Calculated properties

Crystal  Space group  System  Method  Remark  Result  lab value
ordered Hg0.4Zn0.6S0.4Te0.6  R3m  shear strain of +4.5% between the [1-100] and [11-20] directions  Stillinger-Weber (force field)  without LO-TO splitting  highest optical phonon frequency at Γ 402 1/cm  -
BaB2C2  I4/mcm  -  rSCAN  doubtful: the gap is so narrow that the bands may be crossed or inverted  calculated direct gap Eg,dir 0.303 eV  -
Pt (platinum)  R-3m  -  DFT (PBEsol)  -  D(E) averaged from about 0.2 eV below to about 0.2 eV above EF 1.843 states/eV per atom; Fermi-surface average of vF 3.486 10⁵ m/s; Drude ħω_p (rms average over x, y and z) 7.411 eV; Drude ħω_p (ab-plane component) 7.848 eV; ωp ∥ c 6.446 eV; directionally averaged resistivity–mean free path product 4.303 10⁻¹⁶ Ω m²  Pt (Fm-3m): plasma energy = 5.1 eV, plasma energy = 5.15 eV (Drude fit by eye to infrared optical constants); Pt (fcc, Fm-3m): plasma energy = 5.15 eV (optical)
Cs2LiAg3F6  C2  -  DFT-LDA  -  heat of formation -2.16 eV atom⁻¹  -